Nd2Te5 (Cmcm): calculated and measured properties

Volume
- calculated, r²SCAN+D4: 31.26 Å³/atom
- calculated, r²SCAN+rVV10: 31.05 Å³/atom
- lab: 30.62 Å³/atom (diffraction)